DFT results

PtV₈(101) in I4/mmm, slab thickness = 5.7 Å | HSE06 (remark: doubtful: it includes the strain energy of another functional's geometry) | surface energy: 2.87 J/m^2
In3PAs2 in P21, Sn substituting for In (site 2 of 3), 1 in 12 | PBEsol+D3 (remark: doubtful: it includes the strain energy of another functional's geometry) | energy of substitution: 0.78 eV
HfMoO₅ in Pm | PBEsol | atomic volume: 12.8 Å³ per atom
CuAlTe2 in I-42d, Re substituting for Cu, 1 in 10 | TASK | computed widest gap in the density of states around E_F: 1.131 eV | computed energy of the lowest unoccupied state relative to the highest occupied state: 0.000 eV [expt.: undoped CuAlTe2 (I-42d): band gap = 2.06 eV]
AsS₃Sc in Pnma | HSE06+D3(BJ) | computed widest gap in the density of states around E_F: 1.591 eV | computed energy of the lowest unoccupied state relative to the highest occupied state: 1.591 eV
ZrTiAs2 in P63mc, (11-20) surface, 9.2 Å film | GAM | DOS near E_F (about ±0.2 eV): 0.683 states/eV per atom
Si₅Sn₂(001) in C2/m, 9.2 Å thick hydrogen-passivated film | HISS | computed energy band gap: 1.48 eV
Al₂AsInSb₂ in Cm | HSE06 | atomic volume: 28.9 Å³ per atom
AuBa₂P(112̄0) in R3m, slab thickness = 4.6 Å | BEEF-vdW | computed energy band gap: 1.08 eV
BaCaCoO₆W in F4̄3m | r²SCAN | density: 6.828 g/cm3 | mean distance to the closest neighbouring atom: 2.116 angstrom | unit-cell edge length a: 7.948 angstrom | Ba–neighbour distance averaged over the 12 closest atoms: 2.811 angstrom | Ca–neighbour distance averaged over the 12 closest atoms: 2.811 angstrom
TaIrO4 in C2/m, neutral Ta vacancy, 48-atom cell | HSE06 | computed widest gap in the density of states around E_F: 0.707 eV | computed energy of the lowest unoccupied state relative to the highest occupied state: 0.707 eV | net magnetic moment of the simulation cell (spin only): 3 μ_B | max. atomic spin moment m_s: 0.940 μ_B
BiSbIn6S12 in Pm | r²SCAN | atomic volume: 24.0 Å³ per atom